formula, space group, system, functional, mean atomic volume [Å3/atom], experimental value
CsLiHgTe2, I-4m2, -, hybrid DFT (HSE06), 34.4, -
EuLaPd2As2, P-3m1, -, PET-OMat-S (machine-learned potential), 22.6, -
CF3I, No. 64, at 1.5 GPa, r²SCAN+D3(BJ), 17.9, -
AlPtSr2, No. 160, -, DFT (LDA), 31.5, -
ZrNbSe4, P2/m, -, rev-vdW-DF2, 23.1, -
PtGe2SeTe2, Imm2, -, PET-OMat-S (machine-learned potential), 26.1, -
CdPb4S4Se, R3m, -, SevenNet-0 (machine-learned potential), 26.3, -
CoZrHf2, No. 36, uniaxially strained by -0.8% along [100], hybrid DFT (HSE06), 19.4, -
Au7Ge, No. 225, -, PET-OMAD-S (machine-learned potential), 17.1, -
ScSb, P63/mmc, started as wurtzite, MS1, 31.8, ScSb (Fm-3m): volume = 25.14 Å³/atom (diffraction)
gamma-GaSe, -, -, PET-OMAD-S+D3(BJ) (machine-learned potential), 22.9, GaSe (P63/mmc): volume = 24.13 Å³/atom (diffraction)
Y2Ti6N, No. 164, at 1.5 GPa, DFT-PBEsol, 17.9, -
LuSr2SbO6, No. 12, -, MACE-MPA-0 (machine-learned potential), 14.0, -
B11 TiAu, P4/nmm, -1% biaxial strain in the (001) plane, BEEF-vdW, 17.3, unstrained TiAu (Pm-3m): volume = 17.23 Å³/atom (diffraction)
C3Cl3N3, No. 15, -, rVV10, 16.7, C3Cl3N3 (Pmmn): volume = 21.63 Å³/atom (diffraction)
Cd2Ag3AsO6, No. 12, -, CHGNet 0.3.0 (machine-learned potential), 14.8, -